Calculations on VSiO3 (space group R-3) with HSE yield a calculated Eg of 4.74 eV.
Calculations on Mg4CdZnN4 (space group Cmmm, orthorhombic) with HSE yield a calculated Eg of 2.36 eV.
When CaF2 (Fm-3m) is measured, the band gap is 12.0 eV (fluorite). Calculations on CaF2 (calcium fluoride) (space group Fm-3m, cubic) with HSE yield a calculated Eg of 9.45 eV.
Calculations on CaNi5 (space group P6/mmm, hexagonal) with r²SCAN yield a calculated Eg of 0.00 eV.
Calculations on Rb2AuF4 (space group I4/mmm, tetragonal) with HSE yield a calculated Eg of 0.00 eV.
With HSE, we obtain for K2Te (space group Fm-3m) a calculated Eg of 2.93 eV.
Measurements on Bi2O3 (phase not stated) find a band gap of 2.8 eV (n-type). Calculations on HP-bismuth oxide with HSE yield a calculated Eg of 2.60 eV.
Calculations on Ba2ErNbO6 (barium erbium niobate) (space group I4/m, tetragonal) with GGA-PBE (remark: 4f levels left out) yield a calculated Eg of 3.12 eV.
With r2SCANh, we obtain for NaLiGeF6 (space group R3) a calculated Eg of 8.63 eV.
Calculations on BaGeWN4 (space group I-4, tetragonal) with HSE yield a calculated Eg of 3.63 eV.
Calculations on Hg2MoO4 (space group P2/c) with r2SCAN+rVV10 yield a calculated Eg of 2.21 eV.
With GW (G₀W₀@r2SCAN), we obtain for Na3LuSb2 (space group I-42d, tetragonal) (start: r²SCAN) a calculated Eg of 2.35 eV.
With HSE, we obtain for Na2CdS2 (space group P2/m) a calculated Eg of 2.52 eV.
With DD-r2SCANH with spin-orbit coupling, we obtain for Au2O3 (gold(III) oxide) (space group Fdd2, orthorhombic) a calculated Eg of 2.31 eV.
With GW (G₀W₀@HSE06), we obtain for BaBiF6 (space group C2, monoclinic) (start: HSE06) a calculated Eg of 4.10 eV.
With HSE, we obtain for MgHgSiS4 (space group I-4, tetragonal) a calculated Eg of 3.22 eV.
When Ba2CaWO6 (I4/m) is measured, the optical gap is 3.6 eV (at room temperature, from the onset of optical absorption). Calculations on Ba2CaWO6 (barium calcium tungstate) (space group Fm-3m, cubic) with r2SCAN+U yield a calculated Eg of 3.37 eV.
When In0.5Al0.5P (alloy, F-43m) is measured, the smallest direct gap is 2.69 eV (film, 5 K). With HSE, we obtain for CuPt-ordered In0.5Al0.5P (space group R3m, rhombohedral) a calculated Eg of 2.04 eV.
Calculations on LuAu3Te3 (space group R-3c) with HSE yield a calculated Eg of 0.27 eV.
With DD-r2SCANH with spin-orbit coupling, we obtain for HgSc2O4 (space group C2/m, monoclinic) a calculated Eg of 5.27 eV.
With HSE, we obtain for CuMg2BSe4 (space group Pc, monoclinic) a calculated Eg of 2.81 eV.
With r2SCAN+rVV10, we obtain for Na2SnGeSe4 (space group P2/m) a calculated Eg of 0.00 eV.
Calculations on LaHoSeS2 (space group Pnma) with GGA-PBE (remark: 4f levels left out) yield a calculated Eg of 2.00 eV.
Calculations on Li2InGaSn2 (space group P-4m2, tetragonal) with HSE yield a calculated Eg of 0.00 eV.